DFT results

## Y2GaTe in Cmcm
r²SCAN results
volume: 26.5 Å³ per atom

## CSn3 in Pmmn
PET-OMat-S (machine-learned potential) results
volume: 25.2 Å³ per atom

## F6HgLiRb2 in No. 225
SevenNet-0 (machine-learned potential) results
volume: 16.3 Å³ per atom

## barium zinc oxide in No. 33
PET-OMAD-S (machine-learned potential) results
volume: 16.9 Å³ per atom
measured: BaZnO2 (P3121): volume 16.84 Å³/atom (diffraction)

## Al6NbPt6Ti3 in No. 25
r²SCAN results
volume: 15.4 Å³ per atom

## AlCu2Ta in No. 99
GGA-PBEsol results
volume: 13.7 Å³ per atom

## In2O7Sn2 in No. 12
r²SCAN results
volume: 14.9 Å³ per atom

## NO2SrTa in No. 46
MACE-MPA-0 (machine-learned potential) results
volume: 13.4 Å³ per atom

## Ti4GaS8 in F-43m
r²SCAN results
volume: 19.1 Å³ per atom

## BiLaO6PbSn in No. 146
MACE-MPA-0 (machine-learned potential) results
volume: 16.5 Å³ per atom

## Ag2Ga2MgY2 in No. 12
r²SCAN results
volume: 21.2 Å³ per atom

## BeZn3SeTe3 in Cm
HSE06 results
volume: 25.8 Å³ per atom

## LaAgSe2O8 in P-3m1
r²SCAN results
volume: 16.5 Å³ per atom

## AuClRb2 in No. 166
HSE06 results
volume: 40.9 Å³ per atom

## Pb2Ru in No. 140
GGA-PBEsol results
volume: 21.3 Å³ per atom

## CuNb2Sb3 in No. 115
r²SCAN results
volume: 19.8 Å³ per atom

## AgScZn4 in No. 186
vdW-DF2 results
volume: 17.0 Å³ per atom

## Ni4P2Ta in No. 136
GGA-PBEsol results
volume: 11.4 Å³ per atom

## AlCa2Cu3 in No. 194
r²SCAN results
volume: 18.1 Å³ per atom

## Au2BaP4 in No. 70
r²SCAN results
volume: 23.2 Å³ per atom
measured: volume 22.54 Å³/atom (293 K, diffraction)

## AuCu6In2 in No. 12
LDA results
volume: 13.6 Å³ per atom

## Ag3Cu7 in No. 99
MACE-MPA-0 (machine-learned potential) results
volume: 13.9 Å³ per atom

## Co8P8Te5Se3 in P1
SOGGA results
volume: 15.3 Å³ per atom

## ordered InSe0.5S0.5 in No. 31
HSE06 results
volume: 26.9 Å³ per atom